Computed values

formula & symmetry & theory & result & experimental value \\
\hline
monoclinic Cr$_{2}$LaKO$_{8}$ & #14 & HSE06 hybrid DFT & calculated direct band gap 4.26 eV; calculated density 3.71 g/cm^3; decomposition energy ΔE$_{d}$ (compound minus competing phases) -40 meV atom⁻¹ & - \\
tetragonal CaSb$_{2}$F$_{12}$ & #115 & HSE06+D3 & calculated direct band gap 7.59 eV; calculated band gap including spin-orbit coupling 7.53 eV; calculated density 3.47 g/cm^3; decomposition energy ΔE$_{d}$ (compound minus competing phases) 85 meV atom⁻¹ & - \\
monoclinic Ga$_{3}$GeCN$_{3}$ & #6 & HSE06 hybrid DFT & calculated direct band gap 3.23 eV; calculated density 6.06 g/cm^3; decomposition energy ΔE$_{d}$ (compound minus competing phases) 131 meV atom⁻¹ & - \\
2H-GaP & - & HSE06 hybrid DFT & calculated direct band gap 2.17 eV; calculated band gap including spin-orbit coupling 2.14 eV & GaP (P63mc): band gap 2.19 eV (nanostructure, film, 10 K, photoluminescence excitation) \\
orthorhombic PtCaO$_{3}$ & #63 & HSE06 hybrid DFT & calculated direct band gap 3.21 eV; calculated band gap including spin-orbit coupling 3.14 eV & - \\
monoclinic SiS$_{4}$O$_{14}$ & #14 & HSE06 hybrid DFT & calculated direct band gap 7.40 eV & - \\
monoclinic CaSeO$_{3}$ & #14 & HSE06 hybrid DFT & calculated direct band gap 6.04 eV & - \\
Ba5Sb2O2 & Pnma & HSE06 hybrid DFT & calculated direct band gap 1.62 eV; calculated band gap including spin-orbit coupling 1.44 eV; calculated density 5.07 g/cm^3; decomposition energy ΔE$_{d}$ (compound minus competing phases) 18 meV atom⁻¹ & - \\